Computed values

With DFT-HSE06, we obtain for a neutral Pb vacancy (next to 5 S) in Pb6S4SeTe [Cm] (36-atom cell) a calculated widest DOS gap near the Fermi level E_F of 1.215 eV and a calculated E_LUMO − E_HOMO of 0.000 eV.
As measured, Sn3O4 (P21/c) has a band gap of 2.61 eV (nanostructure, diffuse reflectance). Calculations on a Ta substitutional on Sn (3-fold site) in tritin tetraoxide [P21/c] (1 in 12) with DFT-HSE06 (remark: doubtful) yield a calculated widest DOS gap near the Fermi level E_F of 1.272 eV.
Calculations on a neutral In vacancy (site 2 of 2) in Sc3In2Al3N8 [P3m1] (48-atom cell) with DD-r²SCANH (remark: doubtful) yield a calculated widest DOS gap near the Fermi level E_F of 1.525 eV.
With DFT-PBEsol, we obtain for a neutral S vacancy in AgC2N2H4S [P-1] (60-atom cell) a calculated widest DOS gap near the Fermi level E_F of 3.107 eV and a calculated E_LUMO − E_HOMO of 3.107 eV.
With TPSSh, we obtain for LaZrSbO6 [P312] a calculated widest DOS gap near the Fermi level E_F of 4.588 eV and a calculated E_LUMO − E_HOMO of 4.588 eV.
Calculations on Ga2Te2BrI [Cm] with B3PW91 yield a calculated widest DOS gap near the Fermi level E_F of 2.160 eV and a calculated E_LUMO − E_HOMO of 2.160 eV.
With DFT-HSE06, we obtain for a Sb substitutional on Se (site 3 of 4) in ordered Sn0.5Ge0.5Se2 [P1] (1 in 24) a calculated widest DOS gap near the Fermi level E_F of 0.862 eV and a calculated E_LUMO − E_HOMO of 0.000 eV.
Calculations on a Sb substitutional on Se (site 5 of 5) in ordered GaTe0.375Se0.625 [P3m1] (6.67% Sb) with DFT-HSE06 yield a calculated widest DOS gap near the Fermi level E_F of 0.616 eV and a calculated E_LUMO − E_HOMO of 0.000 eV.